| crystal | symmetry | system | experiment | theory | remark | result |
|---|---|---|---|---|---|---|
| MnCoGe | P63/mmc | - | ordered moment = 2.4 μB (hexagonal Ni2In-type, for Mn, NMR) | AM05 | - | total magnetic moment per cell 35.51 μ_B; largest atomic spin magnetic moment 2.516 μ_B |
| Sc3Pd2Zn3 | P-62m | neutral Pd interstitial, 24-atom cell, from the pure elements | - | BEEF-vdW | doubtful: it includes the strain energy of another functional's geometry | defect formation energy -1.05 eV |
| cubic Co3NiMn4 | Im-3m, No. 229 | - | - | MEAM (force field) | - | maximum phonon frequency at Γ (simulation cell) 282.0 cm-1; enthalpy of mixing ΔH_mix from the Pm-3m end members NiMn and CoMn 17.72 meV/atom |
| Pu2Pd2In | P4/mbm | - | - | GGA-PBEsol | not the ground state | near-Fermi-level density of states (DOS, window half-width ≈ 0.2 eV) 3.423 states/eV per atom; spin polarization around the Fermi energy 82.62 %; largest atomic spin magnetic moment 4.843 μ_B |
| tetragonal BaIn2Te4(100) | I422, No. 97 | thickness t = 8.5 Å | - | r²SCAN+D3(BJ)-ATM | - | electron affinity χ 3.93 eV |
| tetragonal Zr4NiCu | I422, No. 97 | point defect Nb_Zr, 1 out of 16 | - | HISS | doubtful: the cells may differ in a second way, such as a distortion that only some of them made, so their differences needn't come from the stated change | near-Fermi-level density of states (DOS, window half-width ≈ 0.4 eV) 0.736 states/eV per atom |
| hexagonal La3RhPt2In3(10-10) | P-62m, No. 189 | thickness t = 13.3 Å | - | GGA-PBEsol | - | vacuum work function 3.07 eV |
| tetragonal SrZnSbF | P4/nmm, No. 129 | - | - | rMS-RPBEl | - | theoretical energy gap between occupied and unoccupied states 0.000 eV |
| cubic RaPo(110) | Fm-3m, No. 225 | thickness t = 12.9 Å | - | HSE06 hybrid DFT | - | theoretical bandgap energy 1.47 eV |
| Rh3Cu7 | C2/m | (110) surface, 14.1 Å film | - | r²SCAN+SOC | doubtful: it includes the strain energy of another functional's geometry | γ_surf 2.05 J/m2 |
| rhombohedral carbon (C) | R-3m, No. 166 | point defect Si_C (site 1 of 2), 1 out of 64 | - | HSE06 hybrid DFT | doubtful: it includes the strain energy of another functional's geometry | energy of substitution 4.31 eV |
| monoclinic Sr2Pt2Al3 | C2/m, No. 12 | - | - | v2-sregTM | - | near-Fermi-level density of states (DOS, window half-width ≈ 0.4 eV) 0.442 states/eV per atom |
| NbRu2Fe | Fm-3m | - | - | r2SCAN meta-GGA | - | lattice parameter a 6.153 Å |
| rhombohedral Zr2GaC | R3m, No. 160 | - | - | GGA-PBEsol | - | softest optical mode frequency at q = 0 (negative if unstable) 104.6 cm-1 |
| hexagonal ScZrSi | P-62m, No. 189 | point defect Va_Zr[0], 27-atom supercell | - | GGA-PBEsol | - | near-Fermi-level density of states (DOS, window half-width ≈ 0.4 eV) 0.976 states/eV per atom |
| tetragonal Sr2MgZn4Si3 | P-4m2, No. 115 | point defect Va_Sr[0], 30 atoms per supercell, pure elements as reference | - | DFT-LDA | doubtful: it includes the strain energy of another functional's geometry | defect formation energy 3.84 eV |
| hexagonal Ti2GaN | P63/mmc, No. 194 | point defect Mn_Ti, 1 out of 16 | - | HSE06 hybrid DFT | - | near-Fermi-level density of states (DOS, window half-width ≈ 0.4 eV) 0.278 states/eV per atom; spin polarization around the Fermi energy -8.11 %; total magnetic moment per cell 4.218 μ_B; largest atomic spin magnetic moment 3.916 μ_B |
| trigonal Mo3VS5Se3 | P3m1, No. 156 | - | - | rVV10 | - | near-Fermi-level density of states (DOS, window half-width ≈ 0.4 eV) 0.150 states/eV per atom; spin polarization around the Fermi energy -30.59 %; largest atomic spin magnetic moment 0.751 μ_B |
| Pd3Au12In | P4/mmm | Zn substituting for Pd (site 1 of 2), 1 in 6 | - | r²SCAN+rVV10 | doubtful: it includes the strain energy of another functional's geometry | energy of substitution -0.11 eV |
| orthorhombic Pd3Se2 | Cmcm, No. 63 | point defect Cl_Se (8-fold site), 1 out of 12 | - | r²SCAN+SOC | - | near-Fermi-level density of states (DOS, window half-width ≈ 0.4 eV) 0.569 states/eV per atom |
| monoclinic GeSiO4(010) | Pc, No. 7 | thickness t = 14.2 Å | - | MACE-MPA-0 (machine-learned potential) | - | γ_surf 1.36 J/m2 |
| hexagonal VSn(10-11) | P6/mmm, No. 191 | thickness t = 7.6 Å | - | SCAN+rVV10 | - | vacuum work function 4.57 eV |
| PdNi | - | thin (11-20)-oriented layer, approx. thickness 8 Å, Ru instead of the outermost Pd | - | GGA-PBEsol | - | magnetic moment per atom 0.60 μB/atom |
| scheelite-type lutetium vanadate | - | point defect Ta_Lu, 1 out of 4 | - | SCAN+rVV10 | - | total magnetic moment per cell 2 μ_B; largest atomic spin magnetic moment 0.944 μ_B |